Computed values

PBEsol predicts that a (100) film of NbIr2Cu (about 8 Å thick ({110} on the underlying tetragonal axes), with Ag for the outermost Cu) has a computed Eg of 0.0 eV. PBEsol gives a neutral vacant iridium site (next to 6 La and 1 Ni) in La6Ir2PtNi (space group #146) (30-atom cell, from the pure elements) a defect formation enthalpy ΔHf of 1.6 eV. BEEF-vdW gives a neutral fluorine interstitial in BaSrBiF2 (space group #107) (25-atom cell, from the pure elements) (remark: doubtful: it includes the strain energy of another functional's geometry) a defect formation enthalpy ΔHf of -4.1 eV. HISS predicts that Hf substituting for Zr in ZrTa2SiC4 (space group P3m1) (1 in 4) has a DOS within ~0.4 eV of EF of 0.329 states/eV per atom. r²SCAN+rVV10 gives a sheet of SiBiTe3 (space group #162) (2 layers) an ionization potential (IP) of 5.3 eV. r2SCAN gives a neutral P vacancy (next to 3 Al and 1 Ga) in InGa2Al3P6 (space group P3m1) (48-atom cell, from the pure elements) a defect formation enthalpy ΔHf of 4.4 eV. r²SCAN+rVV10 predicts that substitutional gold on the antimony site in tetradymite-type Sb2SeTe2 (1 in 14) has a computed width of the largest electronic gap close to EF of 0.384 eV and a computed electronic gap between occupied and empty levels of 0.000 eV. In the lab, undoped Sb2SeTe2 (R-3m) shows a band gap of 0.34 eV (296 K, optical transmission). HSE06 gives delafossite AgAlO2 (space group #166) a computed width of the largest electronic gap close to EF of 2.866 eV and a computed electronic gap between occupied and empty levels of 2.866 eV. When it is measured, the optical gap is 3.6 eV (powder, diffuse reflectance). vdW-DF gives the Na2TaVSe4 (11-20) surface (space group #187) (6.9 Å film) a computed Eg of 0.0 eV. PBEsol gives RuCuAl3 (space group #107) a DOS within ~0.2 eV of EF of 0.276 states/eV per atom. HSE06 predicts that a neutral tellurium-on-selenium antisite defect in LaAgSeTe (space group #14) (32-atom cell) (remark: doubtful: a label or description may not fit the structure that was computed) has an average nearest-neighbor outward relaxation at the defect site of 0.144 Å. optPBE-vdW predicts that B2 CoFe (space group Pm-3m) has a DOS within ~0.4 eV of EF of 0.922 states/eV per atom, a spin polarisation of the electronic states near the Fermi level of -67.59 % and a largest on-site spin moment of 2.737 Bohr magnetons. Experimentally, it has an ordered moment of 2.9 μB (for Fe). PET-OMAD-S (machine-learned potential) predicts that substitutional sulfur on the chlorine site in Tl3ClBr2 (space group #12) (1 in 5) has a substitution energy E_sub of 1.7 eV. r²SCAN+D3(BJ)-ATM predicts that a neutral iridium-on-titanium antisite defect in Ti2IrAl3 (space group #194) (36-atom cell, from the pure elements) has a defect formation enthalpy ΔHf of 0.2 eV. DD-r²SCANH gives substitutional molybdenum on the aluminum site in Rh2O3(II)-type Al2O3 (6.25% Mo) a computed width of the largest electronic gap close to EF of 5.970 eV, a computed electronic gap between occupied and empty levels of 5.970 eV and a net μ_spin per cell of 3 Bohr magnetons. Experimentally, undoped Al2O3 (phase not stated) has a band gap of 8.7 eV. PBEsol predicts that CsNa2H3 (space group #71) has a bulk modulus of 17 GPa. HSE06 predicts that the ZrNbGa (1 0 0) surface (space group #129) (3.8 Å film) has a workfunction of 3.7 eV. MACE-MPA-0 (machine-learned potential) predicts that La3YSb3Bi (space group #71) has a cell volume per atom of 34 Å³ per atom. r²SCAN+SOC predicts that the (110) surface of NpTe (space group Fm-3m) (6.5 Å film) (remark: doubtful: it includes the strain energy of another functional's geometry) has a specific surface energy of 0.6 J m-2. r²SCAN+D3(BJ)-ATM gives substitutional nitrogen on the oxygen site (next to 3 Ga) in ScInGa2O6 (space group #8) (1 in 18) a substitution energy E_sub of 4.4 eV. HSE06 gives GaB7In4P8As4 (space group #42) a computed Eg of 0.5 eV. HSEsol predicts that C substituting for O (3-fold site) in M-YTaO4 (space group C2/c) (12.5% C) has a computed width of the largest electronic gap close to EF of 2.024 eV, a computed electronic gap between occupied and empty levels of 2.024 eV, a net μ_spin per cell of 2 Bohr magnetons and a largest on-site spin moment of 1.044 Bohr magnetons. In the lab, undoped YTaO4 (C2/c) shows a band gap of 5.0 eV (transmittance). HISS gives a neutral As vacancy (site 5 of 7) in In4Al4PAs7 (space group R3m) (48-atom cell) (remark: doubtful) a net μ_spin per cell of 0.500 Bohr magnetons and a largest on-site spin moment of 0.079 Bohr magnetons. SevenNet-0 (machine-learned potential) gives the (100) surface of Ce2Pd2Cd (space group P4/mbm) (7.7 Å film) a specific surface energy of 0.8 J m-2.